Simulation summary

Formula & Symmetry & Case & Functional & Result & measured \\
\hline
SrCoCO2 & P4/mmm & - & DFT-PBEsol & DOS near E_F (about ±0.2 eV) 0.670 states/eV per atom; spin polarization near E_F -49.34 %; maximum site-projected spin moment 0.784 μ_B & - \\
NaLaTi2O6 & P4/mmm & - & MACE-MPA-0 (machine-learned potential) & V/N 12.0 A^3/atom & - \\
Ru2Co3Cu5 & P-6m2 & - & PET-OMat-S (machine-learned potential) & wavenumber of the lowest-lying optical phonon at the Brillouin zone centre (negative if imaginary) 39.11 cm-1 & - \\
WMoSiN & Pmm2 & - & DFT-PBE & DOS near E_F (about ±0.2 eV) 0.421 states/eV per atom; mean Fermi velocity ⟨v_F⟩ 3.692 10⁵ m/s & - \\
ordered Ta0.5Nb0.5P & Imm2 & uniaxially strained by -0.5% along [100] & DFT-PBEsol & V/N 15.5 A^3/atom & - \\
CsCl-type CsBr & - & under 1.5 GPa & HSE06@PBE & calculated lowest direct band-gap energy E_dir 5.838 eV & CsBr (Pm-3m) at ambient pressure: band gap = 7.3 eV \\
ordered AlTe0.25Se0.5S0.25 & P3m1 & uniaxially strained by -0.8% along [1-100] & PBE+D3(BJ) & electron effective mass 0.46 m_e & - \\
HfTiTaN3 & P3m1 & - & DFT (LDA) & V/N 10.2 A^3/atom & - \\
NaFeO2 & C2/m & uniaxially strained by +1% along [001] & PET-OMat-S (machine-learned potential) & V/N 11.0 A^3/atom & unstrained NaFeO2 (Pna21): volume = 13.60 Å³/atom (diffraction) \\
CuC2N2S2 & P-1 & biaxial ε_∥ = +1%, (010) plane & vdW-DF-cx & V/N 16.9 A^3/atom & unstrained CuC2N2S2 (P-1): volume = 17.25 Å³/atom (300 K, diffraction) \\
La2Rh2In & P4/mbm & with the lattice vectors of La2Rh2Cd & rSCAN & calculated band gap 0.00 eV & - \\
TiReFeRh & P4mm & - & DFT-PBEsol & DOS near E_F (about ±0.2 eV) 0.820 states/eV per atom; mean Fermi velocity ⟨v_F⟩ 2.577 10⁵ m/s; spin polarization near E_F -27.82 %; maximum site-projected spin moment 1.551 μ_B & - \\